crystal  space group  functional  result  lab value
GaS  R-3m  r2SCAN+D4  isotropic shear modulus μ (Hill approximation) 22.23 GPa; Hill-averaged Young's modulus 55.50 GPa; elastic modulus C11 109.2 GPa; elastic modulus C12 42.41 GPa; elastic modulus C13 9.19 GPa  -
Mg2Cd2TeSe3  R3m  PET-OMat-S (machine-learned potential)  isotropic shear modulus μ (Hill approximation) 14.52 GPa; Hill-averaged Young's modulus 38.98 GPa; elastic modulus C11 64.21 GPa; elastic modulus C12 31.34 GPa; elastic modulus C13 27.51 GPa; elastic modulus C33 70.19 GPa  -
Pb3SnSeTe3  P4/mmm  PET-OMAD-S (machine-learned potential)  isotropic shear modulus μ (Hill approximation) 20.05 GPa; Hill-averaged Young's modulus 51.32 GPa; elastic modulus C11 66.44 GPa; elastic modulus C12 48.54 GPa; elastic modulus C13 1.30 GPa; elastic modulus C33 114.7 GPa  -
tin lead silicide SnPbSi6  R3m  PET-OMAD-S (machine-learned potential)  isotropic shear modulus μ (Hill approximation) 31.77 GPa; Hill-averaged Young's modulus 82.48 GPa; elastic modulus C11 114.3 GPa; elastic modulus C12 49.20 GPa; elastic modulus C13 40.80 GPa; elastic modulus C33 122.4 GPa  -
B20 cobalt monosilicide  P213  DFT-LDA  isotropic shear modulus μ (Hill approximation) 129.0 GPa; Hill-averaged Young's modulus 329.6 GPa; elastic modulus C11 414.1 GPa; elastic modulus C12 164.1 GPa; elastic modulus C44 131.7 GPa  C11 = 354.3 GPa (single crystal, 6.5 K, sound velocities), C12 = 131.3 GPa (single crystal, 300 K), C44 = 115.9 GPa (single crystal, 300 K)
C7Si  P3m1  DFT (PBE)  isotropic shear modulus μ (Hill approximation) 334.0 GPa; Hill-averaged Young's modulus 751.0 GPa; elastic modulus C11 789.8 GPa; elastic modulus C12 90.99 GPa; elastic modulus C13 68.60 GPa  -
GeSi5  I-4m2  GFN1-xTB (tight binding)  isotropic shear modulus μ (Hill approximation) 44.10 GPa; Hill-averaged Young's modulus 112.3 GPa; elastic modulus C11 148.1 GPa; elastic modulus C12 38.70 GPa; elastic modulus C13 61.23 GPa; elastic modulus C33 124.6 GPa  -
wurtzite ZnO  P63mc  PW91  isotropic shear modulus μ (Hill approximation) 41.83 GPa; Hill-averaged Young's modulus 113.7 GPa; elastic modulus C11 192.8 GPa; elastic modulus C12 110.2 GPa; elastic modulus C13 98.60 GPa  shear modulus = 46.8 GPa (zincite, 298 K, isotropic average), Young's modulus = 123 GPa, C11 = 206 GPa (wurtzite, 298 K), C12 = 121.1 GPa (zincite, single crystal, 298 K), C13 = 106.1 GPa (wurtzite, 298 K)
InNaO  P4/mmm  SevenNet-0 (machine-learned potential)  isotropic shear modulus μ (Hill approximation) 25.90 GPa; Hill-averaged Young's modulus 64.73 GPa; elastic modulus C11 59.70 GPa; elastic modulus C12 26.88 GPa; elastic modulus C13 16.66 GPa; elastic modulus C33 180.1 GPa  -
Ru2PtNi intermetallic  P2/m  MACE-MPA-0 (machine-learned potential)  isotropic shear modulus μ (Hill approximation) 132.5 GPa; Hill-averaged Young's modulus 341.2 GPa; VRH Poisson's ratio 0.287; isotropic aggregate VP 5.675 km/s; shear sound speed (polycrystalline) 3.099 km/s; θD^el 429.9 K  -
BaFe2ZrO6  P4/mmm  PET-OMat-S (machine-learned potential)  isotropic shear modulus μ (Hill approximation) 54.50 GPa; Hill-averaged Young's modulus 145.5 GPa; elastic modulus C11 244.4 GPa; elastic modulus C12 123.6 GPa; elastic modulus C13 82.13 GPa; elastic modulus C33 259.6 GPa  -
WMo2N3  Cm  PET-OMAD-S (machine-learned potential)  isotropic shear modulus μ (Hill approximation) 205.1 GPa; Hill-averaged Young's modulus 515.9 GPa; energy relative to the C2/m ordering with 50% unlike pairs 1.073 meV per atom; VRH Poisson's ratio 0.258; isotropic aggregate VP 7.313 km/s; shear sound speed (polycrystalline) 4.179 km/s  -
ordered Mg0.75Zn0.25O  Cmmm  DFT (PBEsol)  isotropic shear modulus μ (Hill approximation) 107.0 GPa; Hill-averaged Young's modulus 264.5 GPa; energy relative to the Pm-3m phase 1.52 meV per atom  -
rock-salt InN  Fm-3m  GFN1-xTB (tight binding)  isotropic shear modulus μ (Hill approximation) 71.91 GPa; Hill-averaged Young's modulus 180.7 GPa; elastic modulus C11 288.1 GPa; elastic modulus C12 41.67 GPa; elastic modulus C44 49.36 GPa  -
CsRb3I2Br2  I4/mmm  DFT (PBE)  isotropic shear modulus μ (Hill approximation) 5.10 GPa; Hill-averaged Young's modulus 13.06 GPa; elastic modulus C11 22.39 GPa; elastic modulus C12 3.30 GPa; elastic modulus C13 3.52 GPa  -
NbOsCo3Cu3 intermetallic  P-4m2  SevenNet-l3i5 (machine-learned potential)  isotropic shear modulus μ (Hill approximation) 42.64 GPa; Hill-averaged Young's modulus 119.0 GPa; elastic modulus C11 232.1 GPa; elastic modulus C12 182.1 GPa; elastic modulus C13 167.0 GPa; elastic modulus C33 214.8 GPa  -
lithium cadmium fluoride LiCdF3  Pm-3m  PET-MAD-S 1.6 (machine-learned potential)  isotropic shear modulus μ (Hill approximation) 19.24 GPa; Hill-averaged Young's modulus 52.69 GPa; elastic modulus C11 139.1 GPa; elastic modulus C12 31.44 GPa; elastic modulus C44 8.01 GPa; VRH Poisson's ratio 0.370  -
SnSiGe2  P-4m2  DFT (PBEsol)  isotropic shear modulus μ (Hill approximation) 40.03 GPa; Hill-averaged Young's modulus 99.46 GPa; elastic modulus C11 122.0 GPa; elastic modulus C12 27.45 GPa; elastic modulus C13 43.96 GPa; elastic modulus C33 104.0 GPa  -
magnesium cadmium zinc oxide Mg2CdZn2O5  R3m  SevenNet-0+D3(BJ) (machine-learned potential)  isotropic shear modulus μ (Hill approximation) 31.54 GPa; Hill-averaged Young's modulus 86.96 GPa; elastic modulus C11 172.7 GPa; elastic modulus C12 89.97 GPa; elastic modulus C13 84.61 GPa; elastic modulus C33 214.3 GPa  -
Cs2Pb2ClBr5  Fmm2  SevenNet-l3i5 (machine-learned potential)  isotropic shear modulus μ (Hill approximation) 6.09 GPa; Hill-averaged Young's modulus 16.36 GPa  -
β-InSe  P63/mmc  PBE+D3(BJ)  isotropic shear modulus μ (Hill approximation) 14.70 GPa; Hill-averaged Young's modulus 37.51 GPa; elastic modulus C11 64.12 GPa; elastic modulus C12 21.34 GPa; elastic modulus C13 12.67 GPa  -
In3P2As  P3m1  r2SCAN meta-GGA  isotropic shear modulus μ (Hill approximation) 32.41 GPa; Hill-averaged Young's modulus 83.29 GPa; elastic modulus C11 114.8 GPa; elastic modulus C12 43.01 GPa; elastic modulus C13 35.73 GPa  -
FeBC  P63mc  PET-OMat-S (machine-learned potential)  isotropic shear modulus μ (Hill approximation) 113.3 GPa; Hill-averaged Young's modulus 272.6 GPa; elastic modulus C11 553.3 GPa; elastic modulus C12 155.7 GPa; elastic modulus C13 -0.95 GPa; elastic modulus C33 199.0 GPa  -
Ag (silver)  -  MACE-MPA-0 (machine-learned potential)  isotropic shear modulus μ (Hill approximation) 26.23 GPa; Hill-averaged Young's modulus 71.14 GPa; elastic modulus C11 100.3 GPa; elastic modulus C12 73.51 GPa; elastic modulus C44 40.98 GPa; VRH Poisson's ratio 0.356  shear modulus = 27 GPa (approximate), Young's modulus = 75.8 GPa (298 K), C11 = 124 GPa (A1, single crystal, 298 K, adiabatic), C12 = 93.4 GPa (single crystal, 293 K), C44 = 46.12 GPa (fcc, single crystal, 300 K), Poisson's ratio = 0.367 (293 K, isotropic aggregate)